Computed values

## TlIn5S8 (Cm)
r2SCAN results
average volume per atom: 24.1 Å³/atom

## PbI2 (P2_1/c)
r2SCAN+rVV10 results
average volume per atom: 39.8 Å³/atom
lab value: PbI2 (R-3m): volume 41.84 Å³/atom (diffraction)

## TlRa2AgTe4 (I-42m)
r2SCAN results
average volume per atom: 35.8 Å³/atom

## LiBi2 (P4/mmm)
r2SCAN results
average volume per atom: 27.3 Å³/atom

## full-Heusler HfMnRh2
r2SCAN results
average volume per atom: 15.6 Å³/atom

## mitrofanovite Pt3Te4 (R-3m)
r2SCAN+rVV10 results
average volume per atom: 23.7 Å³/atom
lab value: volume 23.21 Å³/atom (diffraction)

## InGaS3 (R3m)
r2SCAN+rVV10 results
average volume per atom: 22.0 Å³/atom

## Sr7Mg (P4/mmm)
r2SCAN results
average volume per atom: 51.8 Å³/atom